DFT results

In the lab, unstrained CuAlSe2 (I-42d) shows a volume of 21.54 Å³/atom (diffraction).
Task: estimate the PBEsol result for chalcopyrite CuAlSe$_{2}$ (+0.75% uniaxial strain along [110]).
Answer: V/N 21.3 Å3/atom

Task: estimate the r²SCAN result for In2GaAsSb2 (P-4m2) (at 4 GPa).
Answer: V/N 28.8 Å3/atom

Task: estimate the SCAN+rVV10 result for CaPbF$_{6}$ (calcium lead fluoride) (Fm$\bar{3}$m).
Answer: V/N 19.9 Å3/atom

Q: What does vdW-DF-cx give for CuTiP$_{2}$ (copper titanium phosphide) (P4/nmm)?
A: The V/N is 13.4 Å3/atom.

Q: What does PET-MAD-S 1.6 (machine-learned potential) give for fergusonite LuNbO$_{4}$ (C2/c) (+2% biaxial strain in the (001) plane)?
A: The V/N is 12.1 Å3/atom.

Q: What does WC give for CsLiGeF$_{6}$ (P312) (+3% biaxial strain in the (0001) plane)?
A: The V/N is 17.7 Å3/atom.

Q: What does SevenNet-l3i5 (machine-learned potential) give for Ni$_{5}$Pb intermetallic (Cmmm)?
A: The V/N is 12.8 Å3/atom.

Q: What does SCAN+rVV10 give for PoAlGaO4 (I-4m2)?
A: The V/N is 18.8 Å3/atom.

Q: What does PBEsol give for Ba$_{2}$GeO$_{4}$ (I4/mmm)?
A: The V/N is 14.7 Å3/atom.

Task: estimate the r²SCAN result for HfTiN$_{2}$O (I4mm).
Answer: V/N 15.7 Å3/atom

Task: estimate the PBEsol result for ordered AlSb$_{0.25}$As$_{0.75}$ (P2$_{1}$).
Answer: V/N 22.2 Å3/atom

Q: What does r²SCAN give for LaCo$_{2}$BGe (I4mm)?
A: The V/N is 15.3 Å3/atom.

Q: What does LDA give for Pb4SSe3 (R3m)?
A: The V/N is 34.2 Å3/atom.

Q: What does PET-OMat-S (machine-learned potential) give for InCu$_{2}$Bi intermetallic (Pm) (at 8 GPa)?
A: The V/N is 18.0 Å3/atom.

Task: estimate the MACE-MPA-0 (machine-learned potential) result for Ag$_{2}$Ru$_{5}$ intermetallic (I4/mmm).
Answer: V/N 15.1 Å3/atom

Task: estimate the r²SCAN result for SrHOI (P6$_{3}$mc) (at 6 GPa).
Answer: V/N 20.0 Å3/atom